DFT results

formula  space group  case  functional  result  measured
scheelite-type SrMoO4  I41/a  +3% biaxial strain in the (100) plane  PBEsol  volume 15 Å3/atom  unstrained SrMoO4 (I41/a): volume = 14.59 Å³/atom (diffraction)
Ti₃RhAl₃Sn₂  P6̄2m  -  r2SCAN  ΔHf -0.4 eV atom⁻¹  -